Within GGA-PBE, hexagonal Nb3Ga3N8 [P-6] is found to have a calculated electronic band gap of 0.6 eV.
rhombohedral AlCo [R-3m] was studied in GGA-PBE, where its DOS within ~0.2 eV of EF equals 0.906 states/eV per atom, its mean Fermi speed equals 3.345 10⁵ m/s, its DOS spin polarization near EF equals -38.56 % and its maximum local spin moment equals 0.710 μ_B.
a (11-20)-oriented rhombohedral Sn2SSe surface [R-3m] (thickness t = 8.3 Å) was studied in HSE06, where its valence band maximum below the vacuum level equals 4.8 eV.
The (10-10) surface of PbSnS2 [R-3m] (8.3 Å film) was studied in LAK, where its electron affinity χ equals 3.8 eV.
Within GGA-PBE, rhombohedral Sr2BaP2O8 [R-3m] is found to have a lattice parameter a of 5.517 Å and a lattice constant c of 20.49 Å.
Within GGA-PBE, a (001)-oriented monoclinic GeSiO4 surface [P21/c] (thickness t = 7.0 Å) is found to have a valence band maximum below the vacuum level of 7.1 eV.
In experiments on VYO4 (I41/amd), the volume is 13.28 Å³/atom (diffraction). Within GGA-PBEsol, tetragonal VYO4 [I41/amd] is found to have a mean atomic volume of 13 Å³/atom.
A C_N center (next to 1 Hf, 1 Ti and 4 Zr) in monoclinic Ti2Zr2HfN5 [Cm] (1 out of 15) was studied in r²SCAN, where its energy of substitution equals 1.6 eV.
Experimentally, AlN (P63mc) has an ionisation energy of 9.5 eV (air-exposed epitaxial film, unchanged after sputter and anneal, synchrotron ARUPS). Within GGA-PBEsol, a (110)-oriented cubic AlN surface [F-43m] (thickness t = 6.2 Å) is found to have a valence band maximum below the vacuum level of 5.7 eV.
Within SevenNet-0 (machine-learned potential), the (10-10) surface of Mg3Zn2CdO6 [P31m] (14.9 Å film) is found to have a surface energy per unit area of 1.1 J m⁻².
Within GGA-PBE, thortveitite-type Cd2As2O7 is found to have a formation energy per atom of -1.2 eV atom⁻¹.
rhombohedral BiSbSTe2 [R3m] was studied in PET-OMat-S+D3(BJ) (machine-learned potential), where its elastic constant C44 equals 20.59 GPa.
In the lab, SnF2 (C2/c) shows a formation enthalpy of -2.24 eV/atom (298.15 K). Within PET-MAD-S 1.6 (machine-learned potential), gamma-SnF2 [P41212] is found to have a formation energy per atom of -2.4 eV atom⁻¹.
rhombohedral ZnPbS2 [R3m] was studied in GLLB-SC, where its electron effective mass m* equals 0.35 mₑ.
a (010)-oriented orthorhombic Mo4W surface [Fmmm] (thickness t = 4.4 Å) was studied in LDA, where its surface energy per unit area equals 3.2 J m⁻².
Within MACE-MPA-0 (machine-learned potential), a (010)-oriented monoclinic AlIn4P4Sb surface [Cm] (thickness t = 8.4 Å) is found to have a surface energy per unit area of 0.5 J m⁻².
cubic Sn2CaBaO6 [Fm-3m] was studied in GGA-PBEsol, where its electron effective mass m* equals 0.19 mₑ.
An ultrathin sheet of Si2AsP was studied in HSE06 (remark: doubtful), where its valence band maximum below the vacuum level equals 6.1 eV.
a (001)-oriented monoclinic CuAl2 surface [C2/m] (thickness t = 18.0 Å) was studied in r2SCAN+rVV10 (remark: doubtful: it includes the strain energy of another functional's geometry), where its surface energy per unit area equals 1.0 J m⁻².
Within LDA, a (10-10) film of ZnTe (about 11 Å thick, with Se for the outermost Te) is found to have an electron affinity χ of 4.5 eV.
Within LDA, the (110) surface of galena (PbS) [Fm-3m] (10.4 Å film) (remark: doubtful: it includes the strain energy of another functional's geometry) is found to have a surface energy per unit area of 0.6 J m⁻².
Within WC, a neutral Va_Co center (site 2 of 2) in monoclinic Co3LiO6 [C2/m] (simulation box of 30 atoms) is found to have a total spin magnetic moment of the cell of 9 μ_B and a maximum local spin moment of 0.805 μ_B.
As substituting for Te in WHfS2Te2 [P-6m2] (1 in 8) was studied in LDA (remark: doubtful: it includes the strain energy of another functional's geometry), where its energy of substitution equals 0.6 eV.
tetragonal Pb2CO3Br2 [P4/mbm] was studied in MACE-MPA-0 (machine-learned potential), where its formation energy per atom equals -1.4 eV atom⁻¹.